{"formula": "ZrW", "sg": "Cmmm", "xc": "RPBE", "density of states within about 0.2 eV of the Fermi level [states/eV per atom]": 1.268, "mean Fermi velocity [10⁵ m/s]": 4.922, "shear modulus (Hill average) [GPa]": 48.25, "Young's modulus (Hill average) [GPa]": 132.2, "Poisson's ratio (Hill average)": 0.369, "longitudinal speed of sound in a polycrystal [km/s]": 4.396}
{"formula": "tetragonal SnGeSi₁₄", "sg": "P4̄m2", "xc": "vdW-DF", "remark": "doubtful: it includes the strain energy of another functional's geometry", "formation energy [eV per atom]": 0.08}
{"formula": "orthorhombic CuPd₃", "sg": "Cmmm", "case": "under biaxial strain of -1.6% in the (001) plane", "xc": "PBEsol", "volume [Å³ per atom]": 13.7}
{"formula": "orthorhombic PbSrAsBr", "sg": "Pmm2", "xc": "r2SCAN+rVV10", "electron effective mass [electron masses]": 0.70}
{"formula": "CuAu-ordered InGaP2", "sg": "P-4m2", "xc": "vdW-DF2", "remark": "doubtful: the gap is so narrow that the bands may be crossed or inverted", "calculated band gap [eV]": 0.12, "experiment": "InGaP2 (alloy, F-43m): band gap 1.9 eV (295 K)"}
{"formula": "monoclinic W₂ZnMgO₈", "sg": "P2", "xc": "PBEsol", "hole mass (harmonic mean over directions) [m_e]": 2.342}
{"formula": "trigonal MgCdSSe", "sg": "P3m1", "case": "uniaxial ε_[11̄00] = +1.5%, ε_⊥ = 0", "xc": "HSE06", "calculated band gap [eV]": 2.12}
{"formula": "orthorhombic Al₃Ga₂P₅", "sg": "Imm2", "xc": "HSE06@PBE", "calculated smallest direct gap [eV]": 2.435}
{"formula": "monoclinic Ge₃Si₃N₈", "sg": "C2", "xc": "HSE03", "calculated smallest direct gap [eV]": 4.361}
{"formula": "VSiO4", "sg": "I41md", "xc": "PBEsol", "formation energy [eV per atom]": -2.55}
{"formula": "hexagonal MoTaV₂S₈", "sg": "P6̄m2", "case": "under biaxial strain of +1.5% in the (0001) plane", "xc": "PBE+D3(BJ)", "strain normal to the (0001) plane [%]": -0.647}
{"formula": "triclinic Al₂GaInSb₄", "sg": "P1", "case": "ordered, space group Cm, 54% unlike pairs", "xc": "PBE", "calculated band gap [eV]": 0.43}
{"formula": "monoclinic NbLaBa₂O₆", "sg": "C2/m", "case": "under biaxial strain of -2% in the (001) plane", "xc": "PBEsol", "lattice constant a [Å]": 10.26, "lattice constant b [Å]": 5.933, "lattice constant c [Å]": 6.183, "density [g/cm³]": 6.402, "mean distance to the nearest neighbour [Å]": 2.175, "shortest distance from Ba to its first shell of neighbours [Å]": 2.719}
{"formula": "Ba2SrTi3O9", "sg": "Amm2", "xc": "PBE0", "calculated smallest direct gap [eV]": 4.563}
{"formula": "cubic perovskite GaBiO₃", "xc": "PBEsol", "remark": "doubtful", "hole mass (harmonic mean over directions) [m_e]": 1.289}
{"formula": "wurtzite boron monoarsenide", "sg": "P6₃mc", "case": "under biaxial strain of +1.2% in the (0001) plane", "xc": "PBEsol", "calculated smallest direct gap [eV]": 1.841, "experiment": "unstrained BAs (F-43m): smallest direct gap 4.12 eV (298 K, ellipsometry)"}
{"formula": "rhombohedral Al₃YO₆", "sg": "R3", "case": "under uniaxial strain of +2.4% in the [0001] direction", "xc": "GLLB-SC", "electron effective mass [electron masses]": 0.45}
{"formula": "MnFePt6", "sg": "P4/mmm", "xc": "PET-OMat-S (machine-learned potential)", "volume [Å³ per atom]": 15.0}
{"formula": "Hf2CN", "sg": "R-3m", "case": "+1% uniaxial strain along [100], other dimensions held", "xc": "PBE", "density of states within about 0.2 eV of the Fermi level [states/eV per atom]": 0.228, "mean Fermi velocity [10⁵ m/s]": 8.783, "energy relative to the unstrained cell [meV/atom]": 1.786, "uniaxial stress, positive in tension [GPa]": 4.818}
{"formula": "tetragonal PbAgAs", "sg": "P4₂/mmc", "case": "pressure: 1.5 GPa", "xc": "revPBE", "density of states within about 0.2 eV of the Fermi level [states/eV per atom]": 0.259}
{"formula": "trigonal NaK₃Te₂O₆", "sg": "P3̄", "xc": "PBEsol", "lattice constant a [Å]": 6.097, "lattice constant c [Å]": 6.715, "density [g/cm³]": 3.776, "mean distance to the nearest neighbour [Å]": 2.138, "shortest distance from Te to its first shell of neighbours [Å]": 1.870, "longest distance from Te to its first shell of neighbours [Å]": 1.870}
{"formula": "hexagonal ReMoS₂Se₂", "sg": "P6̄m2", "case": "under biaxial strain of +2.4% in the (0001) plane", "xc": "PBE+D3(BJ)", "lattice constant a [Å]": 3.226, "lattice constant c [Å]": 12.27, "density [g/cm³]": 7.573, "mean distance to the nearest neighbour [Å]": 2.474, "shortest distance from Se to its first shell of neighbours [Å]": 2.528, "longest distance from Se to its first shell of neighbours [Å]": 2.528}
{"formula": "tetragonal Nb₂TaCs₃O₉", "sg": "P4mm", "xc": "MACE-MPA-0+D3(BJ) (machine-learned potential)", "bulk modulus [GPa]": 63}
{"formula": "MgZn3O4", "sg": "Pmm2", "case": "-3% biaxial strain in the (001) plane", "xc": "PET-OMat-S (machine-learned potential)", "remark": "without LO-TO splitting", "highest zone-center phonon [cm⁻¹]": 550}
{"formula": "HfSTe", "case": "sheet", "xc": "PBE", "remark": "doubtful", "work function [eV]": 4.73}
{"formula": "TiSiO4", "sg": "P321", "xc": "LDA", "volume [Å³ per atom]": 18.4}
{"formula": "orthorhombic SnHfO₄", "sg": "Cmmm", "case": "+3% equibiaxial strain in (001), other strain components zero", "xc": "PBEsol", "mean distance to the nearest neighbour [Å]": 2.095, "shortest distance from Sn to its first shell of neighbours [Å]": 2.104, "longest distance from Sn to its first shell of neighbours [Å]": 2.148}
{"formula": "calcite-type TiBO3", "sg": "R-3c", "xc": "PBEsol", "density [g/cm³]": 3.829, "mean distance to the nearest neighbour [Å]": 1.518, "lattice constant a [Å]": 4.663, "lattice constant c [Å]": 14.74, "mean distance from the Ti site to its 6 nearest neighbours [Å]": 2.054, "experiment": "a = 4.672, c = 14.949 Å (diffraction)"}
{"formula": "tetragonal Ru₂LaNaO₆", "sg": "P4/mmm", "xc": "MACE-MPA-0 (machine-learned potential)", "bulk modulus [GPa]": 172}
{"formula": "monoclinic MnGeS₂", "sg": "C2/m", "xc": "r2SCAN", "largest spin moment on one atom [μB]": 4.363}
{"formula": "trigonal MoZrN₂", "sg": "P3̄m1", "xc": "LDA", "lowest optical phonon at the zone centre (negative if imaginary) [cm⁻¹]": 182.1}
{"formula": "GeSi3O8", "sg": "P321", "xc": "PBE", "remark": "doubtful: it includes the strain energy of another functional's geometry", "formation energy [eV per atom]": -2.50}